First-principles data

We ran N12 on the (110) face of HfCu$_{4}$Zn$_{4}$ (I4/mmm) (thickness t = 11.9 Å) and found that its electronic density of states near the Fermi level (within about 0.2 eV) is 0.446 states/eV per atom.
We ran r2SCAN on Y2PtAg (P4/mmm) and found that its unit cell dimension a is 3.545 Å, its lattice parameter c is 7.133 Å, its mass density is 8.903 g/cm3, its mean nearest-neighbour (NN) spacing is 3.050 Å and its smallest interatomic separation is 3.022 Å.
We ran r2SCAN on Hf$_{3}$ZrTi$_{2}$Ag$_{6}$ (Cmm2) and found that its transverse wave speed c$_{T}$ in a polycrystalline solid is 2.296 km s⁻¹ and its Debye characteristic temperature from elastic data is 288.4 K.
When a Cr-for-Ir substitution in MoIr$_{3}$ (P6$_{3}$/mmc) (1/18 substitution) is calculated with r2SCAN, the electronic density of states near the Fermi level (within about 0.4 eV) is 0.548 states/eV per atom.
When Pd$_{3}$Tl$_{2}$Se$_{2}$ (R$\bar{3}$m) is calculated with r2SCAN, the unit cell dimension a is 5.848 Å, the lattice parameter c is 15.09 Å, the mass density is 9.874 g/cm3, the mean nearest-neighbour (NN) spacing is 2.609 Å and the mean interatomic distance between selenium and its 3 nearest neighbouring atoms is 2.461 Å. Measurements on it find a = 5.774, c = 14.781 Å (diffraction).
When Pd5AgSi (P4/mmm) is calculated with rev-vdW-DF2, the electronic density of states near the Fermi level (within about 0.4 eV) is 0.556 states/eV per atom.
When a Ti-for-Zr substitution in Zr$_{2}$Ni$_{2}$Au (P4/mbm) (1/12 substitution) is calculated with HSE06, the electronic density of states near the Fermi level (within about 0.4 eV) is 0.460 states/eV per atom.
When the (11$\bar{2}$0) face of Ti$_{2}$NAs (R3m) (thickness t = 4.7 Å) is calculated with r2SCAN+D3(BJ), the specific surface energy is 2.18 J/m².
When Sn substituting for Ga in LaRu2Ga2B (P4/mmm) (1 in 8) is calculated with r2SCAN, the electronic density of states near the Fermi level (within about 0.4 eV) is 0.316 states/eV per atom.
We ran AM05 on Sc$_{2}$ZrNi$_{4}$Si$_{4}$ (Immm) (remark: doubtful: it includes the strain energy of another functional's geometry) and found that its formation energy per atom is -0.94 eV atom⁻¹.
We ran r2SCAN on NaO$_{3}$ (Imm2) and found that its formation energy per atom is -0.55 eV atom⁻¹.
When In$_{5}$GaAs$_{2}$Sb$_{4}$ (C2) is calculated with PET-MAD-S 1.6+D3(BJ) (machine-learned potential), the formation energy per atom is -0.24 eV atom⁻¹.